Computed values

AlSc2 in P6_3/mmc / r²SCAN / density of electronic states g(E) within roughly 0.2 eV on either side of the Fermi level 1.192 states/eV per atom
NiSnSb2 in R3m / PET-OMat-S (machine-learned potential) / second-order elastic constant C44 6.16 GPa / ν_VRH 0.419 / aggregate compressional wave velocity VP 3.218 km/s / transverse elastic wave velocity in the polycrystal 1.202 km/s / θD from the mean sound velocity 132.5 K
O4TiW in P-42_1m, neutral V_W center, 24-atom host supercell / GGA-PBEsol / mean radial displacement of the defect's first coordination shell (positive outward) 0.153 angstrom / maximum displacement of a host atom from its unrelaxed position 0.322 angstrom
(0001)-oriented hexagonal close-packed La surface, t_film = 14.9 Å / MACE-MPA-0 (machine-learned potential) / surface formation energy 0.59 J/m^2
(11-20)-oriented MgSe2Zn surface in P3m1, t_film = 6.2 Å / r²SCAN / average nearest-neighbor distance ⟨dNN⟩ 2.435 angstrom / separation of the film's two opposite outermost atomic planes 4.458 angstrom / minimum nearest-neighbour distance 2.366 angstrom
(100)-oriented As3Ga5P2 surface in Imm2, t_film = 3.9 Å / GGA-PBEsol / E_vac − E_VBM 5.35 eV
antifluorite Mg2Sn in Fm-3m, (111) surface, 3.9 Å film / GGA-PBEsol / CBM depth below vacuum 3.33 eV
CoGeNiSi in Pmc2_1 / GGA-PBEsol (remark: without LO-TO splitting) / ω_max(Γ) 408 cm-1
CdS2Zn in R3m / PET-OMAD-S (machine-learned potential) / ΔEf -0.70 eV per atom
(111)-oriented Li2O surface in Fm-3m, t_film = 16.0 Å / GGA-PBE / CBM depth below vacuum 0.98 eV
beta-GaSe in P6_3/mmc, freestanding sheet, 1-layer slab / MS2 / CBM depth below vacuum 3.58 eV [lab value: GaSe (phase not stated): electron affinity = 3.35 eV]
(010)-oriented O4RuTi surface in Cmmm, t_film = 9.9 Å / GGA-PBEsol / average nearest-neighbor distance ⟨dNN⟩ 1.900 angstrom / separation of the film's two opposite outermost atomic planes 9.039 angstrom / minimum nearest-neighbour distance 1.808 angstrom
B6Y in Pm-3m, C_B center, dopant: C, 8.33% / r²SCAN / density of electronic states g(E) within roughly 0.4 eV on either side of the Fermi level 0.163 states/eV per atom
AlCu3In2O6 in C2/m / GGA-PBE / effective mass of electrons 0.51 m₀
WMoSTe3 in Cm, sheet, 2 layers / vdW-DF-cx (remark: doubtful) / E_vac − E_VBM 5.21 eV
CHf2N in P-3m1, neutral V_C center, 36-atom host supercell / r²SCAN / mean radial displacement of the defect's first coordination shell (positive outward) 0.096 angstrom / maximum displacement of a host atom from its unrelaxed position 0.142 angstrom
SSe2TeZn4 in Pmm2 / r²SCAN / volumetric mass density 5.176 g/cc / average nearest-neighbor distance ⟨dNN⟩ 2.422 angstrom / lattice parameter a 4.042 angstrom / length of lattice vector b 8.093 angstrom / lattice parameter c 5.678 angstrom / average distance from Zn to its 4 nearest neighbors 2.475 angstrom
Co2O4Si in Fd-3m, neutral V_Co center, 28-atom host supercell / GGA-PBE / mean radial displacement of the defect's first coordination shell (positive outward) 0.067 angstrom / maximum displacement of a host atom from its unrelaxed position 0.121 angstrom
Ag2GeLa6S14Si in P3 / GGA-PBEsol / directionally averaged hole effective mass (harmonic mean) 1.096 m₀ / mixing enthalpy with respect to P63 La3AgSiS7 and P63 La3AgGeS7 0.171 meV/atom
(10-10)-oriented InLaPt surface in P-62m, t_film = 19.8 Å / r²SCAN / average nearest-neighbor distance ⟨dNN⟩ 2.917 angstrom / separation of the film's two opposite outermost atomic planes 18.44 angstrom / minimum nearest-neighbour distance 2.784 angstrom
Mg3ZnO4 in Pm-3m / MACE-MPA-0+D3(BJ) (machine-learned potential) / mixing enthalpy with respect to Fm-3m ZnO and Fm-3m MgO -5.295 meV/atom
Cl2HfP2Zr in Pm, freestanding sheet, 1-layer slab / PBE+D3(BJ) / calculated bandgap 2.01 eV
C2NbS4Ta3, freestanding sheet / rev-vdW-DF2 (remark: doubtful: it includes the strain energy of another functional's geometry) / mixing energy relative to isostructural Nb2CS2 and Ta2CS2 sheets -2.102 meV/atom
high-pressure rhombohedral ClKO3 / LAK (remark: doubtful: it includes the strain energy of another functional's geometry) / ΔEf -0.88 eV per atom [lab value: ClKO3 (P21/m): formation enthalpy = -397.7 kJ/mol, or -0.8244 eV/atom (298.15 K, National Bureau of Standards evaluation of thermochemical measurements)]
Fe6Ge2Si3Sn in P3m1 / GGA-PBEsol / density of electronic states g(E) within roughly 0.4 eV on either side of the Fermi level 0.870 states/eV per atom / spin polarization ratio near the Fermi energy -60.69 % / largest local spin magnetic moment μ_spin 1.149 μB / mixing enthalpy with respect to P-6m2 Fe2GeSi and P-6m2 Fe2SnSi 3.948 meV/atom
Al6As2PSb3 in P3m1, Si_Sb center (site 3 of 3), sublattice concentration 1/12 / PBE+D3(BJ) (remark: doubtful) / total magnetic moment per cell 0.028 μB / largest local spin magnetic moment μ_spin 0.003 μB
FeGeSi in Ima2 / SevenNet-0 (machine-learned potential) (remark: without LO-TO splitting) / ω_max(Γ) 206 cm-1
(11-20)-oriented hexagonal CW surface in P-6m2, t_film = 8.8 Å / GGA-PBE / surface formation energy 3.79 J/m^2 [lab value: CW (P-6m2): mean surface energy = 2.8 J/m²]
As4Ga5Sb in Cm, neutral F_i center, vs. pure elements, 30 atoms/cell / SevenNet-0 (machine-learned potential) / energy of formation -1.88 eV
(100)-oriented epsilon-H2Hf surface, t_film = 3.5 Å / optB88-vdW / density of electronic states g(E) within roughly 0.2 eV on either side of the Fermi level 0.532 states/eV per atom
NbCu in P63/mmc, (10-10) surface, 10.3 Å film / GGA-PBEsol / workfunction 4.79 eV
HfGe2SiO8 in Pm / revPBE (remark: doubtful: it includes the strain energy of another functional's geometry) / ΔEf -2.07 eV per atom